First-principles data

When rhombohedral potassium metaniobate [R3m, rhombohedral] (at 4 GPa) is calculated with SevenNet-0 (machine-learned potential), the mean atomic volume is 13.2 Å³/atom. Experiment gives KNbO3 (P4mm) at ambient pressure a volume of 12.98 Å³/atom (diffraction).

When Pb3HfNb2O9 [Cmmm, orthorhombic] is calculated with DFT-LDA, the mean atomic volume is 13.1 Å³/atom.